DFT results

With DFT (PBEsol), we obtain for MgGeNP (space group P3m1) (uniaxial strain ε = +1% along [11-20]) a static k value of 11.3.
Calculations on VReS3Te (space group P3m1) with vdW-DF-cx yield a net magnetic moment μ of 0.10 μB per atom.
With DFT (PBEsol), we obtain for Ba3Ti2SnO9 (space group Pmm2) (+3% uniaxial strain along [010]) a cell length a of 3.993 Å, a b-axis lattice constant of 12.37 Å, a unit-cell edge length c of 4.045 Å, a ρ of 6.402 g/cm³, an average nearest-neighbour interatomic distance of 2.123 Å and a minimum distance from Sn to its nearest neighbors of 1.997 Å.
With WC, we obtain for Pb3HfNb2O9 (space group Cmmm) ((001)-plane biaxial strain: -2%) a computed band gap of 0.00 eV.
With PBE+D3(BJ), we obtain for Nb3VSe4Te4 (space group P3m1) a net magnetic moment μ of 0.07 μB per atom.
Calculations on ordered W0.5Mo0.5S1.5Te0.5 (space group P3m1) with vdW-DF-cx yield a computed band gap of 0.22 eV.
With HSE03, we obtain for MgSiAs2 (space group Pna21) (using the MgSiP2 cell parameters) a computed band gap of 1.96 eV. When unstrained MgSiAs2 (I-42d) is measured, the band gap is 1.83 eV.
Calculations on TiNbAl6 (space group Cmmm) with r2SCAN meta-GGA yield a lowest optical phonon frequency at Γ (imaginary shown as negative) of 169.9 cm⁻¹.